{"compound": "HfWO5", "space_group": "Pmc21, no. 26", "method": "WC", "calculated widest gap in the density of states around EF [eV]": 2.265, "calculated E_LUMO − E_HOMO [eV]": 2.265}
{"compound": "GaAlN2", "space_group": "P3m1", "system": "(11-20) surface, 4.7 Å film", "method": "vdW-DF", "calculated Eg (direct) [eV]": 1.695}
{"compound": "SnGeO4", "space_group": "Cmmm", "system": "neutral O vacancy (next to 2 Ge and 1 Sn), 24-atom cell, from the pure elements", "method": "PBE", "remark": "doubtful: it includes the strain energy of another functional's geometry", "E_form [eV]": 3.58}
{"compound": "beta-GaSe", "space_group": "P63/mmc", "system": "sheet, 2 layers", "method": "SCAN", "IP [eV]": 5.72, "expt.": "GaSe (phase not stated): ionisation energy 5.4 eV"}
{"compound": "MgSiP2 (magnesium silicon phosphide)", "space_group": "Pna21, no. 33", "method": "r²SCAN+rVV10", "calculated Eg (direct) [eV]": 2.240, "expt.": "MgSiP2 (chalcopyrite, I-42d): band gap 2.03 eV (298 K, pseudodirect, E perpendicular to c, photoconductivity)"}
{"compound": "half-Heusler titanium cobalt antimonide", "space_group": "F-43m, no. 216", "system": "(110) surface plane, 12.5 Å thin film", "method": "r2SCAN", "surface energy [J/m²]": 1.91}
{"compound": "AlGaCuO4", "space_group": "Cm", "method": "PBE", "density ρ [g/cm³]": 4.993, "average nearest-neighbor distance [Å]": 1.915, "average distance from Al to its 6 nearest neighbors [Å]": 2.025}
{"compound": "Mg5Zn2O7", "space_group": "C2/m", "method": "r2SCAN", "a [Å]": 9.457, "unit-cell edge length b [Å]": 4.221, "lattice parameter c [Å]": 6.672}
{"compound": "hcp copper", "system": "(0001) surface plane, 10.3 Å thin film", "method": "r2SCAN", "remark": "doubtful: it includes the strain energy of another functional's geometry", "surface energy [J/m²]": 1.55, "expt.": "Cu (Fm-3m): mean surface energy 1.67 J/m² (solid-vapour, used for boundary data at 1065 C)"}
{"compound": "BaClBr", "space_group": "P4/nmm, no. 129", "system": "(100) surface plane, 9.9 Å thin film", "method": "PBE", "electron affinity χ [eV]": 2.04}
{"compound": "MgCd4ZnTe6", "space_group": "Cm, no. 8", "system": "Sb_Cd center (site 4 of 4), 1/12 substitution", "method": "HSE06", "calculated E_LUMO − E_HOMO [eV]": 0.963, "total spin magnetic moment of the cell [μB]": 1, "max. atomic spin moment ms [μB]": 0.331}
{"compound": "CdO", "space_group": "Fm-3m", "method": "PBE+U", "near-Fermi-level density of states (DOS, window half-width ≈ 0.4 eV) [states/eV per atom]": 0.047}
{"compound": "WMoTe4", "space_group": "Cm, no. 8", "system": "isolated sheet, 1 monolayer", "method": "PBE+D3(BJ)", "cleavage energy [J/m²]": 0.59}
{"compound": "wurtzite HgTe", "space_group": "P63mc", "system": "(10-10) surface, 12.0 Å film", "method": "SevenNet-l3i5 (machine-learned potential)", "surface energy [J/m²]": 0.07}
{"compound": "Sn2SiGe3", "space_group": "P3m1, no. 156", "system": "Sb_Ge center (next to 1 Si and 3 Sn), 1/12 substitution", "method": "PBE", "remark": "doubtful: it includes the strain energy of another functional's geometry", "substitutional energy [eV]": 0.50}
{"compound": "TiTaSi2", "space_group": "Immm, no. 71", "method": "PBE", "enthalpy of formation [eV/atom]": -0.40}
{"compound": "MgNi2P", "space_group": "Pnma, no. 62", "system": "(100) surface plane, 6.4 Å thin film", "method": "PBE", "vacuum work function [eV]": 3.62}
{"compound": "HgSO4 (mercuric sulfate)", "space_group": "Pmn21, no. 31", "system": "isolated sheet, 1 monolayer", "method": "r²SCAN+rVV10", "cleavage energy [J/m²]": 0.80}
{"compound": "MgZrN2", "space_group": "R-3m, no. 166", "system": "(11-20) surface plane, 9.7 Å thin film", "method": "PBE", "surface energy [J/m²]": 2.31}
{"compound": "rutile-type zirconia", "space_group": "P42/mnm, no. 136", "system": "(100) surface plane, 9.7 Å thin film", "method": "MS2", "IP [eV]": 7.65}
{"compound": "C15 HfFe2", "method": "PBE", "near-Fermi-level density of states (DOS, window half-width ≈ 0.4 eV) [states/eV per atom]": 0.807, "DOS spin polarization near EF [%]": -9.17, "max. atomic spin moment ms [μB]": 1.877}
{"compound": "Al2GaAs3", "space_group": "Imm2, no. 44", "method": "PBEsol", "cell volume per atom [A^3/atom]": 22.8}
{"compound": "rock-salt CdS", "space_group": "Fm-3m", "method": "r2SCAN", "a [Å]": 5.463, "expt.": "a = 5.464 Å (powder)"}
{"compound": "TiNbB2", "space_group": "Amm2, no. 38", "system": "Zr_Nb center, 1/7 substitution", "method": "PBEsol", "remark": "doubtful: it relaxed to a cell whose proportions differ from the given one's by over 8%", "substitutional energy [eV]": 0.61}